trigonal Mg2CdPAs (P3m1)
functional: DFT (LDA)
computed smallest direct gap: 0.405 eV

HfTiI8 (P2)
functional: DFT-HSE06
computed smallest direct gap: 1.991 eV

monoclinic GaAl5As6 (gallium aluminum arsenide) (Cm)
functional: DFT-r2SCAN
computed smallest direct gap: 1.508 eV

trigonal GaAl5P3As3 (P3m1), pressure: 2 GPa
functional: DFT-PBEsol
computed smallest direct gap: 1.563 eV

trigonal Al3PAs2 (P3m1), ε_biax = +0.5% in the (0001) plane
functional: GW (G₀W₀@PBEsol)
computed smallest direct gap: 2.913 eV

trigonal CdZn2Te3 (cadmium zinc telluride) (P3m1)
functional: GW (G₀W₀@PBE)
computed smallest direct gap: 1.399 eV

InGa4AlP6 (P3m1)
functional: HSE06@PBE
computed smallest direct gap: 1.804 eV

MoSSe, freestanding sheet, +0.8% in-plane uniaxial strain perpendicular to the shortest lattice vector
functional: DFT-PBE
computed smallest direct gap: 1.523 eV

trigonal KTlCl2 (potassium thallium chloride) (P-3m1)
functional: GW (G₀W₀@PBE)
computed smallest direct gap: 5.560 eV

AgTaS3 (R3c)
functional: HSE06@PBE
computed smallest direct gap: 1.794 eV

InAlN2 (C2), on the lattice of GaAlN2
functional: HSE06@PBE
computed smallest direct gap: 3.112 eV
expt.: Al0.5In0.5N (alloy, wurtzite, P63mc): optical gap = 2.56 eV (film, sputtered on sapphire, degenerate n-type 10^20-10^21 cm-3, Burstein-Moss shifted)

4H-ZnS (P63mc), -0.8% biaxial strain in the (10-10) plane
functional: DFT-PBE
computed smallest direct gap: 2.295 eV
expt.: unstrained ZnS (4H, P63mc): band gap = 3.85 eV

rhombohedral Cs6OCl4 (R-3c), ε_biax = +1% in the (0001) plane
functional: DFT-PBE
computed smallest direct gap: 1.950 eV

orthorhombic germanium monosulfide
functional: HSE06@PBE
computed smallest direct gap: 1.996 eV
expt.: smallest direct gap = 1.6 eV (single crystal, room-temperature absorption)

monoclinic Zr2SbAs3S12 (Pm)
functional: HSE06@PBE
computed smallest direct gap: 1.936 eV

YGa2AlN4 (Pm), -1.6% uniaxial strain along [100]
functional: DFT-PBEsol
computed smallest direct gap: 1.692 eV

monoclinic ordered Ge0.25Si0.75O2 (C2), ε_biax = +2% in the (100) plane
functional: HSE06@PBE
computed smallest direct gap: 6.907 eV

monoclinic Bi2Sb2Se3Te3 (Cm), -3% [010] uniaxial strain
functional: DFT (LDA)
remark: doubtful: the gap is so narrow that the bands may be crossed or inverted
computed smallest direct gap: 0.071 eV

trigonal CaMg2Bi2 intermetallic (P-3m1)
functional: GW (G₀W₀@PBE)
computed smallest direct gap: 1.091 eV

tetragonal InGa2N3 (indium gallium nitride) (I-4m2), +2% (001) biaxial strain, out-of-plane dimension fixed
functional: DFT-PBEsol
computed smallest direct gap: 0.506 eV

rhombohedral CoAlO3 (cobalt aluminum oxide) (R-3), pressure: 9 GPa
functional: GW (G₀W₀@PBE)
computed smallest direct gap: 2.498 eV

CuPt-ordered Ga0.5Al0.5As, -2.25% [0001] uniaxial strain
functional: GW (G₀W₀@PBEsol)
computed smallest direct gap: 1.588 eV

Ga5AlSb6 (P3m1)
functional: DFT-PBEsol
remark: doubtful: the gap is so narrow that the bands may be crossed or inverted
computed smallest direct gap: 0.069 eV

tetragonal ZnSnO2 (zinc tin oxide) (P4mm), pressure: 3 GPa
functional: rev-vdW-DF2
computed smallest direct gap: 1.551 eV

AgAsNF (R3m)
functional: HSE06@PBE
computed smallest direct gap: 2.374 eV

tetragonal Sr2BiTaO6 (strontium bismuth tantalum oxide) (I4/m)
functional: LAK
computed smallest direct gap: 3.286 eV

monoclinic Ga4Te2SeS (Pm)
functional: r²SCAN+D3(BJ)
computed smallest direct gap: 1.459 eV

monoclinic PbCdSn2S4 (lead cadmium tin sulfide) (C2/m)
functional: HSE06@PBE
computed smallest direct gap: 1.147 eV

tetragonal Sr2AlNbO6 (strontium aluminum niobate) (P4/mmm)
functional: HSE06@PBE
computed smallest direct gap: 3.100 eV

MgCdSnGeO6 (R3), -1.5% biaxial strain in the (0001) plane
functional: PBE0@PBE
computed smallest direct gap: 4.126 eV

trigonal Cd5ZnS5Se (P3m1), pressure: 0.5 GPa
functional: PBEsol+D3
computed smallest direct gap: 0.657 eV

hexagonal ordered Mo0.75W0.25S2 (P-6m2)
functional: DFT (LDA)
computed smallest direct gap: 1.587 eV